DFT results

PBE gives Nb3W3C5 [Cm] a density of states within about 0.4 eV of the Fermi level of 0.418 states/eV per atom.
PBE predicts that ordered PbZr0.5Ti0.5O3 [P4mm] has a calculated smallest direct gap of 2.905 eV.
PBEsol gives MgZn2O3 [P63mc] (at 12 GPa) a calculated smallest direct gap of 1.447 eV. Measurements on MgZn2O3 (alloy, P63mc) find a band gap of 3.99 eV (film, optical transmission).
CHGNet 0.3.0 (machine-learned potential) gives ordered In0.75Ga0.25N [P3m1] (biaxial ε∥ = -2%, (0001) plane) a volume of 14.6 Å³/atom.
PBE gives TlGaSeTe [Fmmm] (-1% uniaxial strain parallel to [100]) a hole mass (harmonic mean over directions) of 0.504 m_e, an energy relative to the unstrained cell of 0.626 meV/atom and a uniaxial stress, positive in tension of -0.627 GPa.
PBE predicts that a two-dimensional crystal of GeSe has a mean distance to the nearest neighbour of 2.541 Å, a height between the outermost atoms of 2.599 Å, a lattice constant a of 3.975 Å, a lattice constant b of 4.283 Å and a mean distance from the Se site to its 3 nearest neighbours of 2.622 Å.
PW91 gives ordered Hf0.5Ti0.5O2 [Cm] (remark: doubtful) a hole mass (harmonic mean over directions) of 7.418 m_e.
r2SCAN gives CsI [Fm-3m] a melting point of 749.4 K. Experimentally, CsI (Pm-3m) has a melting point of 630 °C.
PW91 predicts that ordered ZnS0.5Se0.5 [P3m1] (biaxial ε∥ = -1%, (0001) plane) has a calculated band gap of 1.44 eV.
PBE gives a two-dimensional crystal of Sb2SeTe2 (+1% uniaxial strain along the shortest lattice vector) an energy relative to the unstrained cell of 0.564 meV/atom and a uniaxial stress, positive in tension of 0.602 N/m.
GFN1-xTB (tight binding) gives HfTi3O8 [C222] (+0.75% uniaxial strain along [100]) (remark: doubtful) a mean electron mass of 1.20 m_e.
WC gives Si [Pm-3m] (remark: doubtful) a mean Fermi velocity of 13.33 10⁵ m/s.
PBE predicts that ordered W0.25Mo0.75Te2 [Pm] (+2% axial strain along [010] at fixed cross-section) has a calculated band gap of 0.00 eV.
MACE-MPA-0+D3(BJ) (machine-learned potential) gives PbAl2ZrO6 [I-42m] (remark: without LO-TO splitting) a top optical phonon of 716 cm-1.
PBEsol predicts that CaTaBiO6 [F-43m] (remark: doubtful) has a hole mass (harmonic mean over directions) of 1.463 m_e.
LDA predicts that ordered W0.5Mo0.5S1.5Te0.5 [P3m1] (biaxial ε∥ = -3%, (0001) plane) has a hole mass (harmonic mean over directions) of 1.068 m_e.